Simulation summary

Formula; Symmetry; Method; Remark; Result; measured
Ca2LaAgF8; I4/mmm; hybrid DFT (HSE06); -; computed smallest direct band-gap energy Eg,dir 5.68 eV; -
CuZn2GaTe4; I-4; r2SCAN+rVV10; -; computed smallest direct band-gap energy Eg,dir 0.98 eV; -
InAl2N3; Cmc21; hybrid DFT (HSE06); -; "computed smallest direct band-gap energy Eg,dir 3.51 eV; computed fundamental gap including spin–orbit effects 3.50 eV"; -
ZrWO4; P2/c; hybrid DFT (HSE06); -; "computed smallest direct band-gap energy Eg,dir 1.63 eV; computed fundamental gap including spin–orbit effects 1.42 eV"; -
PbZrO3; Pbam; hybrid DFT (HSE06); -; "computed smallest direct band-gap energy Eg,dir 3.93 eV; computed fundamental gap including spin–orbit effects 3.64 eV; crystallographic density Dx 8.03 g/cc; E_compound − E_competing phases 44 meV atom⁻¹"; density = 8.3 g/cm³
Rb2ZnSnTe4; I-42m; hybrid DFT (HSE06); -; "computed smallest direct band-gap energy Eg,dir 1.91 eV; computed fundamental gap including spin–orbit effects 1.33 eV; crystallographic density Dx 4.93 g/cc; E_compound − E_competing phases 5 meV atom⁻¹"; -
high-temperature Ru2Ge3; -; hybrid DFT (HSE06); -; computed smallest direct band-gap energy Eg,dir 0.77 eV; band gap = 0.34 eV (tetragonal (high-temperature), high-temperature phase, from resistivity, resistivity vs temperature)
Cs3Bi; Fm-3m; hybrid DFT (HSE06); -; "computed smallest direct band-gap energy Eg,dir 1.39 eV; computed fundamental gap including spin–orbit effects 0.52 eV"; band gap = 0.55 eV (β)
FeIrO4; Cmmm; r2SCANh; -; "computed smallest direct band-gap energy Eg,dir 0.82 eV; crystallographic density Dx 8.23 g/cc; E_compound − E_competing phases -3 meV atom⁻¹"; -
Rh3InSnSe2; R-3m; hybrid DFT (HSE06); -; "computed smallest direct band-gap energy Eg,dir 0.50 eV; computed fundamental gap including spin–orbit effects 0.18 eV"; -
InS; R-3m; hybrid DFT (HSE06); -; "computed smallest direct band-gap energy Eg,dir 1.60 eV; computed fundamental gap including spin–orbit effects 1.61 eV"; "InS (Pnnm): smallest direct gap = 2.45 eV (single crystal, 290 K, electroreflectance); InS (β, orthorhombic, Pnnm): band gap = 2.07 eV (indirect)"
TlThF5; P2_1/c; hybrid DFT (HSE06); -; "computed smallest direct band-gap energy Eg,dir 5.91 eV; computed fundamental gap including spin–orbit effects 5.61 eV"; -
GePN3; P2_1; hybrid DFT (HSE06); -; computed smallest direct band-gap energy Eg,dir 5.57 eV; -
CaTi3O7; Pnma; hybrid DFT (HSE06); -; "computed smallest direct band-gap energy Eg,dir 4.84 eV; crystallographic density Dx 3.26 g/cc; E_compound − E_competing phases 70 meV atom⁻¹"; -
PbZrO4; I4_1/a; hybrid DFT (HSE06); -; computed smallest direct band-gap energy Eg,dir 2.97 eV; -
Ag2MgGeTe4; I-42m; hybrid DFT (HSE06); -; computed smallest direct band-gap energy Eg,dir 0.81 eV; -
KSmGeSe4; P21; hybrid DFT (HSE06); 4f levels left out; "computed smallest direct band-gap energy Eg,dir 2.57 eV; computed fundamental gap including spin–orbit effects 2.46 eV"; band gap = 2.2 eV
Cu2MgSiTeSe3; Cm; hybrid DFT (HSE06); -; "computed smallest direct band-gap energy Eg,dir 1.82 eV; computed fundamental gap including spin–orbit effects 1.73 eV"; -
ordered Cd0.5Zn0.5GeP2; I-4; DFT (r2SCAN); -; computed smallest direct band-gap energy Eg,dir 1.42 eV; -
SrZrO3; Cmcm; hybrid DFT (HSE06); -; computed smallest direct band-gap energy Eg,dir 5.10 eV; -
RbInO; C2/m; hybrid DFT (HSE06); -; "computed smallest direct band-gap energy Eg,dir 1.75 eV; computed fundamental gap including spin–orbit effects 1.17 eV"; -
ScSbS3; P2_1/m; hybrid DFT (HSE06); -; "computed smallest direct band-gap energy Eg,dir 1.78 eV; computed fundamental gap including spin–orbit effects 1.39 eV"; -
AuSc3O6; P-1; hybrid DFT (HSE06); -; "computed smallest direct band-gap energy Eg,dir 3.71 eV; computed fundamental gap including spin–orbit effects 3.61 eV; crystallographic density Dx 6.22 g/cc; E_compound − E_competing phases 39 meV atom⁻¹"; -
Li4Sr3P4; Immm; hybrid DFT (HSE06); -; "computed smallest direct band-gap energy Eg,dir 0.93 eV; computed fundamental gap including spin–orbit effects 0.80 eV"; -
Mg3TeO6; R-3; hybrid DFT (HSE06); -; "computed smallest direct band-gap energy Eg,dir 5.42 eV; computed fundamental gap including spin–orbit effects 5.18 eV"; -
Ga2TeS2; Cc; hybrid DFT (HSE06); -; "computed smallest direct band-gap energy Eg,dir 1.42 eV; computed fundamental gap including spin–orbit effects 1.38 eV; crystallographic density Dx 4.32 g/cc; E_compound − E_competing phases 74 meV atom⁻¹"; -
iridarsenite (IrAs2); P2_1/c; hybrid DFT (HSE06); -; "computed smallest direct band-gap energy Eg,dir 1.63 eV; computed fundamental gap including spin–orbit effects 1.33 eV"; optical gap = 1.0 eV (arsenopyrite type, powder, 298 K, approximate value, diffuse reflectance)
Ca3Ga4O9; Cmm2; hybrid DFT (HSE06); -; "computed smallest direct band-gap energy Eg,dir 4.44 eV; crystallographic density Dx 4.20 g/cc; E_compound − E_competing phases -2 meV atom⁻¹"; -
marcasite-type RuSb2; -; hybrid DFT (HSE06); -; "computed smallest direct band-gap energy Eg,dir 0.90 eV; computed fundamental gap including spin–orbit effects 0.52 eV"; smallest direct gap = 0.79 eV (orthorhombic marcasite-type, single crystal, along c, infrared reflectivity), band gap = 0.3 eV (powder, 300 K, thermal activation of conductivity)
Ba2SrUO6; P2_1/c; hybrid DFT (HSE06); -; computed smallest direct band-gap energy Eg,dir 4.21 eV; -
FeTi2O5; C2/c; hybrid DFT (HSE06); -; computed smallest direct band-gap energy Eg,dir 1.89 eV; -
NaGaTe2; I4/mcm; hybrid DFT (HSE06); -; "computed smallest direct band-gap energy Eg,dir 1.10 eV; computed fundamental gap including spin–orbit effects 0.83 eV; crystallographic density Dx 4.98 g/cc; E_compound − E_competing phases 9 meV atom⁻¹"; -